According to PBE0@PBE, Pb₃Ge₃WO₁₂ (space group No. 146) has a calculated direct band gap of 5.797 eV.

At the HSE06 hybrid DFT level, Ca2ZrTiO6 (space group P4/mmm) (on the lattice of Pb2ZrTiO6) shows a calculated direct band gap of 3.909 eV.

According to HSE06@PBE, Ba2CaHf3O9 (space group Amm2) (+2.4% uniaxial strain along [100]) has a calculated direct band gap of 5.579 eV.

According to DFT (PBEsol), delafossite CuYO₂ (space group No. 166) has a calculated direct band gap of 2.638 eV.

According to r2SCAN meta-GGA, In₆P₅As (space group No. 21) has a calculated direct band gap of 0.951 eV.

According to HSE06 hybrid DFT, CsTlClBr (space group No. 99) has a calculated direct band gap of 3.657 eV.

Experiment gives Mg0.5Zn0.5O (alloy, P63mc) a band gap of 4.5 eV (film). At the GW (G0W0@PBE) level, ordered Mg₀.₅Zn₀.₅O (space group No. 123) (-4.5% uniaxial strain along [100]) shows a calculated direct band gap of 4.597 eV.

According to r2SCAN meta-GGA, Al4PAs2Sb (space group Pmm2) has a calculated direct band gap of 1.066 eV.